With r2SCAN, we obtain for Ni₈LaSr₂CsP₈ in P4mm, no. 99 a mean atomic volume of 18 Å³ per atom.

With r2SCAN, we obtain for PbCd₁₇Ba in R3m, no. 160 a mean atomic volume of 24 Å³ per atom.

Calculations on GaRbCs₂OS₂ in P2₁/c, no. 14 with r2SCAN yield a mean atomic volume of 30 Å³ per atom.

With r2SCAN+rVV10, we obtain for MnKTe₃ in P1̄, no. 2 a mean atomic volume of 31 Å³ per atom.

When As2S3 (P21/c) is measured, the volume is 23.14 Å³/atom (diffraction). Calculations on As₂S₃ in Pnma, no. 62 with HSE06+D3 yield a mean atomic volume of 20 Å³ per atom.

Calculations on V₂TiC₃ in I4/mmm, no. 139 with r2SCAN yield a mean atomic volume of 9 Å³ per atom.

As measured, Ag (Fm-3m) has a volume of 16.87 Å³/atom (diffraction). Calculations on Ag in Pnnm, no. 58 with r2SCAN yield a mean atomic volume of 17 Å³ per atom.

With r2SCAN, we obtain for AcBaN₄ in C2/m, no. 12 a mean atomic volume of 17 Å³ per atom.

With r2SCAN, we obtain for Pa2PbC in P4/nmm a mean atomic volume of 23 Å³ per atom.

With r2SCAN+rVV10, we obtain for GeSi₅ in P3̄m1, no. 164 a mean atomic volume of 20 Å³ per atom.

With r2SCAN, we obtain for MgAs₂ in I4₁22, no. 98 a mean atomic volume of 24 Å³ per atom.

With HSE06, we obtain for SnGa₂GeO₇ in P1̄, no. 2 a mean atomic volume of 10 Å³ per atom.

Calculations on matlockite-type TbOCl with r2SCAN yield a mean atomic volume of 17 Å³ per atom.

Calculations on Pt₄ScPr in F4̄3m, no. 216 with r2SCAN yield a mean atomic volume of 19 Å³ per atom.

With r2SCAN, we obtain for Ga₃GeO₆ in Ia3̄, no. 206 a mean atomic volume of 10 Å³ per atom.

Measurements on V2O5 (Pmmn) find a volume of 12.91 Å³/atom (diffraction). With r2SCAN+rVV10, we obtain for alpha-V₂O₅ a mean atomic volume of 12 Å³ per atom.